Q: What does PBEsol give for NaIrS2 (R-3m)?
A: The cell volume per atom is 17.6 Å^3/atom.

Task: estimate the r2SCAN result for Be4MgSe4Te (Imm2).
Answer: cell volume per atom 19.9 Å^3/atom

Task: estimate the r2SCAN result for GaAl₂B₂P₅ (Imm2, orthorhombic).
Answer: cell volume per atom 16.7 Å^3/atom

Q: What does PBEsol give for CdAlBiS (R3m)?
A: The cell volume per atom is 28.2 Å^3/atom.

Q: What does r2SCAN+D3(BJ) give for K₂NaVO₈ (I4̄2m, tetragonal)?
A: The cell volume per atom is 12.9 Å^3/atom.

Task: estimate the r2SCAN result for ordered Sc₀.₄In₀.₆N (Imm2, orthorhombic).
Answer: cell volume per atom 15.1 Å^3/atom

Q: What does SevenNet-l3i5+D3(BJ) (machine-learned potential) give for RbScZnBr₃Cl₃ (P1, triclinic)?
A: The cell volume per atom is 30.6 Å^3/atom.

Task: estimate the PET-MAD-S 1.6 (machine-learned potential) result for L12 PdCu₃.
Answer: cell volume per atom 12.4 Å^3/atom
When it is measured, the volume is 12.56 Å³/atom (diffraction).

Q: What does HSE12 give for In₄Al₃Sb₆As (R3m, rhombohedral)?
A: The cell volume per atom is 31.4 Å^3/atom.

Q: What does r2SCAN give for Ti2Co (I4/mmm) (at 2 GPa)?
A: The cell volume per atom is 14.2 Å^3/atom.
Measurements on Ti2Co (Fd-3m) at ambient pressure find a volume of 12.70 Å³/atom (diffraction).

Q: What does PBEsol give for AuAg₂In (Pmmm, orthorhombic)?
A: The cell volume per atom is 17.8 Å^3/atom.

Q: What does MS2 give for Ta₃W₂Mo (P3m1, trigonal)?
A: The cell volume per atom is 16.4 Å^3/atom.

Task: estimate the PBEsol result for LaCoGe₃ (I4mm, tetragonal).
Answer: cell volume per atom 18.1 Å^3/atom
When LaCoGe3 (I4mm) is measured, the volume is 18.67 Å³/atom (diffraction).

Task: estimate the r2SCAN result for BeHg₄Se₅ (I4̄, tetragonal).
Answer: cell volume per atom 26.4 Å^3/atom

Q: What does PBEsol give for Ta2RhRu (P4/mmm)?
A: The cell volume per atom is 15.5 Å^3/atom.

Q: What does PET-OMAD-S (machine-learned potential) give for LaZnSi (P-6m2) (+3% biaxial strain in the (0001) plane)?
A: The cell volume per atom is 22.2 Å^3/atom.

Task: estimate the optPBE-vdW result for LaFe₂Ga₂ (I4/mmm, tetragonal).
Answer: cell volume per atom 18.3 Å^3/atom

Task: estimate the r2SCAN result for CsAgTe (P6̄m2, hexagonal).
Answer: cell volume per atom 37.8 Å^3/atom

Q: What does HSE06 give for NbMoSi₄ (C2/m, monoclinic)?
A: The cell volume per atom is 13.9 Å^3/atom.

Q: What does PET-MAD-S 1.6 (machine-learned potential) give for CuGa₂AsS₂ (I4̄m2, tetragonal)?
A: The cell volume per atom is 20.1 Å^3/atom.

Q: What does PET-MAD-S 1.6 (machine-learned potential) give for Zr₂Pt₂GaSb (I4̄2d, tetragonal) (2 GPa)?
A: The cell volume per atom is 20.4 Å^3/atom.

Task: estimate the MACE-MPA-0+D3(BJ) (machine-learned potential) result for Sc₃AsS₂Se₄ (Cm, monoclinic).
Answer: cell volume per atom 21.6 Å^3/atom

Task: estimate the r2SCAN result for Sb4SeTe5 (C2/m).
Answer: cell volume per atom 34.0 Å^3/atom

Q: What does TM give for LaYV₂O₈ (I4̄m2, tetragonal)?
A: The cell volume per atom is 14.3 Å^3/atom.